Computed values

PtCrO<sub>2</sub> [C2/m, #12] (+3% [001] uniaxial strain) was studied in r2SCAN+rVV10, where its density of electronic states g(E) within roughly 0.4 eV on either side of the Fermi level equals 0.162 states/eV per atom and its maximum atom-resolved spin moment equals 2.803 Bohr magnetons.
rhombohedral AlF<sub>3</sub> was studied in PBEsol, where its average volume per atom equals 11 A^3/atom. In experiments on it, the volume is 10.92 Å³/atom (diffraction).
Within B3LYP, Zn5S3Se2 [Cm] is found to have a calculated band gap E<sub>g</sub> of 3.0 eV.
rutile HfO2 [P42/mnm] (+1.5% biaxial strain in the (001) plane) was studied in PBE, where its lattice strain Δd/d<sub>0</sub> of the (001) planes equals -0.867 %.
Within r2SCAN, ZrSiO<sub>4</sub> [P-4m2, #115] is found to have a calculated E<sub>g</sub>^dir of 3.205 eV.
SnCSi<sub>2</sub>O<sub>8</sub> [C2, #5] ((001) in-plane biaxial strain of -2.25%) was studied in PBE, where its total energy per atom referenced to zero strain equals 3.120 meV atom⁻¹ and its average in-plane stress (tensile positive) equals -1.402 GPa.
Within LAK, PtPdGe2 [Pmn21] is found to have a density of electronic states g(E) within roughly 0.2 eV on either side of the Fermi level of 0.249 states/eV per atom.
Ruddlesden–Popper Sr<sub>3</sub>V<sub>2</sub>O<sub>7</sub> [I4/mmm, #139] was studied in PBE, where its density of electronic states g(E) within roughly 0.4 eV on either side of the Fermi level equals 0.328 states/eV per atom, its electron spin polarization in an energy window around E<sub>F</sub> equals 52.00 % and its maximum atom-resolved spin moment equals 0.767 Bohr magnetons.
Hf<sub>3</sub>ZrN<sub>2</sub> [Imma, #74] was studied in LDA, where its calculated band gap E<sub>g</sub> equals 0.0 eV.
Ga2AlP2Sb [P3m1] (on the lattice of Ga2AlAs2Sb) was studied in HSE06, where its calculated E<sub>g</sub>^dir equals 0.492 eV.
Nb<sub>4</sub>VC<sub>2</sub>N<sub>3</sub> [P-6m2, #187] (-2.25% [11-20] uniaxial strain) was studied in PBE+SOC, where its density of electronic states g(E) within roughly 0.2 eV on either side of the Fermi level equals 0.478 states/eV per atom.
TiNi austenite was studied in MACE-MPA-0 (machine-learned potential) (remark: without LO-TO splitting), where its ω<sub>max</sub>(Γ) equals 171 1/cm.